First-principles data

Within r2SCAN+D3(BJ), H2InF5 [P1] is found to have a lowest zone-center optical phonon frequency (negative if imaginary) of 80.33 cm-1.
strontium aluminum oxide (SrAl2O4) [P2_1/m] was studied in DFT (PBEsol) (remark: doubtful), where its hole eff. mass (directional harmonic avg.) equals 1.032 m_e.
marcasite-type RuN2 ([001] axis strained uniaxially by +4.5%) was studied in DFT (PBEsol), where its strain energy equals 20.23 meV atom⁻¹ and its uniaxial stress (tension positive) equals 15.91 GPa.
Within PET-OMat-S (machine-learned potential), intermetallic SrAgSn3 [I4mm] is found to have a lowest zone-center optical phonon frequency (negative if imaginary) of 40.31 cm-1.
intermetallic ZrTiZn [P4/nmm] was studied in WC, where its DOS near EF (about ±0.2 eV) equals 1.157 states/eV per atom.
Within hybrid DFT (HSE06), ScGe [P21/m] is found to have an average volume per atom of 19.0 Å³ per atom.
Within DFT (r2SCAN), ordered Mg0.5Zn0.5PbTe2 [R3m] is found to have an average volume per atom of 38.0 Å³ per atom.
high-pressure clinoenstatite (MgSiO3) (-2.25% (001) biaxial strain, out-of-plane dimension fixed) was studied in DFT (PBEsol), where its lowest zone-center optical phonon frequency (negative if imaginary) equals 160.6 cm-1.
ordered Ga0.5Al0.5N [Pmn2_1] was studied in DFT (r2SCAN), where its calculated Eg equals 3.44 eV.
Within DFT (PBEsol), Mg4Cu3Ga [P4/mmm] (on the lattice of Mg4Au3Ga) is found to have a calculated Eg of 0.00 eV.
Within WC, ordered Sn0.125Ge0.25Si0.625 [P-42m] ([001] axis strained uniaxially by +1%) (remark: doubtful: the gap is so narrow that the bands may be crossed or inverted) is found to have a calculated minimum direct energy gap of 0.129 eV.
intermetallic ZrNbRu2 [Fm-3m] was studied in SCAN, where its DOS near EF (about ±0.2 eV) equals 0.896 states/eV per atom and its Fermi velocity averaged over the Fermi surface equals 3.504 10⁵ m/s.
silver bismuth sulfide (AgBi3S6) [P-1] ([010] axis strained uniaxially by -0.8%) was studied in PET-OMat-S (machine-learned potential), where its lowest zone-center optical phonon frequency (negative if imaginary) equals 30.88 cm-1.
Within hybrid DFT (HSE06), Al4NP2As [P-4m2] (remark: doubtful) is found to have a hole eff. mass (directional harmonic avg.) of 0.343 m_e.
ordered In0.125Ga0.375Al0.5As [R3m] was studied in DFT (PBEsol), where its lowest zone-center optical phonon frequency (negative if imaginary) equals 29.33 cm-1, its isotropic average of the lattice thermal conductivity tensor at room temperature equals 18.30 W/(m K), its lattice thermal conductivity κ⊥ (normal to c) at room temperature equals 21.93 W/(m K) and its orientation-averaged phonon thermal conductivity at room temperature for isotopically pure material equals 18.43 W/(m K).
Within hybrid DFT (HSE06), barium silver gold sulfide (BaAgAuS2) [Cmme] is found to have a calculated minimum direct energy gap of 1.594 eV.
Within HSE12s, intermetallic PdZn3 [P6_3/mmc] is found to have a DOS near EF (about ±0.2 eV) of 0.279 states/eV per atom.
Mg2Ti4CN [P-3m1] was studied in MACE-MPA-0 (machine-learned potential), where its formation enthalpy equals -0.73 eV per atom.
magnesium zinc telluride (MgZn2Te3) [C222_1] was studied in DFT (PBEsol) (remark: without LO-TO splitting), where its ω_max(Γ) equals 265 cm-1.
indium zinc hafnium nitride (In2ZnHfN4) [Pm] was studied in SCAN+rVV10, where its average volume per atom equals 14.4 Å³ per atom.
β1-Ni3Si was studied in DFT (r2SCAN) (remark: doubtful), where its electrical resistivity at 300 K equals 35.9 μΩ·cm. In experiments on Ni3Si (Pm-3m), the resistivity is 90 μΩ cm (295 K, upper end of the range 80–90 quoted in a review's table).
Within BKS (force field), stishovite (SiO2) ([100] axis strained uniaxially by -2%) is found to have an average volume per atom of 7.6 Å³ per atom. Experimentally, unstrained SiO2 (P42/mnm) has a volume of 7.76 Å³/atom (diffraction).
Within PET-OMat-S (machine-learned potential), strontium indium oxide (Sr2In2O5) [C2/m] (remark: without LO-TO splitting) is found to have an ω_max(Γ) of 541 cm-1.
nickel tungsten telluride (NiWTe) [P3m1] was studied in r2SCAN+SOC, where its DOS near EF (about ±0.2 eV) equals 0.843 states/eV per atom.